At the r2SCAN0 level, MgCa2Si2O7 (P-421m, #113) shows a lattice constant a of 7.788 Å and a lattice parameter c of 4.964 Å. Experimentally, it has a = 7.835, c = 5.009 Å (300 K, diffraction). According to PBE, LiNO3 (R-3c, #167) has a ΔH_f of -0.97 eV per atom. In the lab, LiNO3 (R-3c) shows a formation enthalpy of -482 kJ/mol, or -0.999 eV/atom (298 K). According to revTPSS, hexagonal Mn5Si3 has a ΔH_f of -0.44 eV per atom. Measurements on it find a formation enthalpy of -48 kcal/mol (D88, 298 K). According to vdW-DF2, FeKO2 (Pbca, #61) has a ΔH_f of -1.86 eV per atom. As measured, FeKO2 (Pbca) has a formation enthalpy of -691 kJ/mol (298 K, thermochemical tables). According to PET-OMat, Reuss's bound at 300 K, on a structure that the potential relaxed and DFT didn't, sylvanite (AuAgTe4) has a bulk modulus B_0 of 21 GPa. As measured, it has a bulk modulus of 41.1 GPa (low-pressure monoclinic P2/c, single crystal, 300 K, high-pressure XRD). At the revPBE+D3 level, hexagonal Laves phase Ru2Gd shows a lattice constant a of 5.210 Å and a lattice parameter c of 8.816 Å. Experimentally, it has a = 5.271, c = 8.904 Å (MgZn2 type). At the r2SCAN, at 300 K with vibrations level, FeGeO6H6 (P1, #1) shows a mean atomic volume of 7.7 Å³/atom. According to OFR2, beta-MnS (F-43m) (remark: in its own antiferromagnetic order) has a total magnetic moment per atom of 0.00 μ_B/atom. At the HSEsol level, ZnErCsTe3 (Cmcm, #63) shows a lattice constant a of 4.339 Å, a cell parameter along the b axis of 16.830 Å and a lattice parameter c of 11.465 Å. When it is measured, a = 4.36, b = 16.706, c = 11.534 Å (153 K, diffraction, on the paper's own axes). According to rVV10, cubic Hf3N4 (I-43d) has a mean atomic volume of 11.2 Å³/atom. When it is measured, the volume is 10.75 Å³/atom (diffraction). At the HSE06 level, spinel Cr2HgS4 (remark: without LO-TO splitting) shows a highest Γ-point phonon frequency of 386 cm-1. According to PBEsol, CeNaP2Se6 (P21/c, #14) has a mean atomic volume of 25.0 Å³/atom. In experiments on it, the volume is 25.52 Å³/atom (293 K, diffraction). According to AM05, cubic Tl2O3 has a mean atomic volume of 15.0 Å³/atom. When Tl2O3 (Ia-3) is measured, the volume is 14.62 Å³/atom (diffraction). According to QSGW, NbCsB2O6 (Pmn21, #31) (geometry: r2SCAN) has a calculated band gap of 7.18 eV. According to DD-r2SCANH with spin-orbit coupling, LaVO4 (P21/c) (on the r2SCAN structure) has a calculated lowest direct bandgap of 6.20 eV. According to rVV10, β-NaBH4 (P42/nmc, #137) has a modulus of elasticity in shear (isotropic) of 11.8 GPa, a polycrystalline elastic modulus E of 30.4 GPa and a ν (polycrystalline) of 0.285.